DFT results

According to LDA against the same mixture relaxed again, Zr2O3 (#115) (compare: mixture) has an energy above the competing phase assemblage in the local-density approximation of -25 meV atom⁻¹.

At the r²SCAN+rVV10 level, SnGe2As3 (#12) shows a K0 of 32 GPa.

At the r²SCAN+rVV10 level, Na5InC12(BH4)2 (P3m1) shows an E_form of -0.2 eV atom⁻¹.

According to r²SCAN+rVV10, the (311) surface of PbTi2O6 (Pbcn) (remark: about 0.6 eV less on a face of like energy) has an ionisation energy I at the semilocal level of 7.81 eV and an electron affinity at the semilocal level of 5.51 eV.

According to HSE06, SnPb7Cs8O12 (#11) has a calculated Eg (with SOC) of 3.09 eV, a calculated density of 5.74 g/cc and a formation energy with respect to competing phases of 9 meV atom⁻¹.

At the r²SCAN+rVV10 level, the sulvanite-type TaCu3Te4(100) surface (remark: may be polar) shows an E_surf of 0.7 J/m^2.

According to r2SCAN, SmZr2N3 (P-3m1) (remark: 4f moments left out) has a magnetic moment per atom of 0.0 Bohr magnetons per atom.

According to r2SCAN, the (111) surface of Zr3Si2 (P4/mbm) has a work function Φ of 4.0 eV.

At the r2SCAN level, the Pt8Pd4NiSc(12-1) surface (#2) (remark: on (12−1), O next to Pd and Sc, H to Pt) shows a dissociative chemisorption energy of H2O with fragments on neighbouring sites at the r²SCAN level of -1.33 eV.

At the r²SCAN+rVV10 level, Hg3CdSn4B8O24 (#148) shows a CB to CB+1 separation ΔE at the CBM k-point of 1.97 eV, a minimum splitting between the top two valence bands near the VBM of 0.03 eV, a hole effective mass in the lightest direction of 2.19 m_0, a largest principal effective mass of holes of 4.59 m_0, an energy separation between the VBM and the opposite-spin valence band edge of 0.00 eV and an energy separation to the next band at the valence band maximum of 0.05 eV.

According to r2SCAN, Nb12LiC9O6 (#12) has a magnetic moment per atom of 0.0 Bohr magnetons per atom.

At the HSE06 level, TaNiSr2O6 (#87) shows a calculated minimum direct band gap of 1.43 eV.

According to PBEsol, Rh2Ni10Y3La2 (#44) has an atomic volume of 16 A^3/atom.

According to HSE06, ZrGaKSe4 (#12) has a calculated minimum direct band gap of 1.75 eV, a calculated Eg (with SOC) of 1.62 eV, a calculated density of 4.05 g/cc and a formation energy with respect to competing phases of 84 meV atom⁻¹.

According to HSE06, Mg3Gd4CaLi3NaSi4O16F8 (#5) has an E_form of -3.3 eV atom⁻¹.

At the r²SCANh level, Sr16PdSn7O32 (P2/m) shows a calculated Eg (with SOC) of 3.13 eV, a calculated density of 5.79 g/cc and a formation energy with respect to competing phases of 6 meV atom⁻¹.

According to r2SCAN, WHf3C4 (#166) has an E_form of -0.8 eV atom⁻¹.

At the r2SCAN level, the Cr2Ti3Ge3(0001) surface (#193) shows a work function Φ of 4.0 eV.

At the band alignment (HSE06, as a correction to r²SCAN+rVV10) level, the AgLu2LiO4(0001) surface (#164) (against: InP) shows an E_CBM − E_CBM(InP) for the most stable facet in HSE06 of 3.45 eV, an Ev(InP) − Ev (HSE06, lowest-energy facet) of -0.77 eV and a minimum band offset relative to InP (HSE06) of -0.77 eV.

At the r²SCAN+rVV10 level, Tl(IO3)(SeO4) (P1) shows a calculated density of 6.10 g/cc, a formation energy with respect to competing phases of -3 meV atom⁻¹ and a cohesive energy of 3.25 eV atom⁻¹.

At the derived from HSE06, and from the study of self-trapping (r²SCAN, with the carrier's self-interaction removed) level, Cs2TeBrClF4 (C2/c) shows a calculated band gap minus the self-trapped hole level depth of 1.57 eV.

At the PBEsol+U+V (U and V by linear response) level, Mn8Ca7Si17O48 (#1) (element: Mn) shows a largest atomic magnetic moment from PBEsol+U+V of 4.22 μB.

According to r²SCAN, against HSE06's band edges, an interstitial hydrogen atom in CuBSe2 (#14) has a donor ionization energy of 1.07 eV, an ionisation energy of the defect's deepest level with respect to the closer band edge of 0.39 eV, an acceptor transition level relative to the valence band maximum of 0.39 eV and a ΔE_form(H_i, q = +1) at the VBM of 0.94 eV.

According to r²SCAN+rVV10, rock-salt CdTe (#225) has an atomic volume of 28 A^3/atom. In the lab, CdTe (F-43m) shows a volume of 34.01 Å³/atom (diffraction).

At the r2SCAN level, Hf5B6 (#65) shows a shear modulus G of 193 GPa and an elastic modulus of 445 GPa.

According to r2SCAN, La2TeO6 (#150) has an E_form of -2.7 eV atom⁻¹.

According to r²SCANh, Al2MgSi34C36 (#8) has an E_form of -0.2 eV atom⁻¹.

According to r2SCAN, the (01-18) surface of Ni2Cu2Zn3Ge (R-3m) (remark: on (01−18), next to Cu and Ni) has a dissociative chemisorption energy of H2 with fragments on neighbouring sites at the r²SCAN level of -0.16 eV.

According to r2SCAN, orthorhombic Ta2Bi2SrO9 (#36) has a K0 of 87 GPa.

At the r²SCANh level, Ge2MoN4 (#187) shows a magnetic moment per atom of 0.0 Bohr magnetons per atom.

At the HSE06 level, Mg3AsN (#194) shows a calculated electronic band gap of 1.9 eV.

At the r2SCAN level, RhLaO3 (#62) shows an E_form of -2.4 eV atom⁻¹.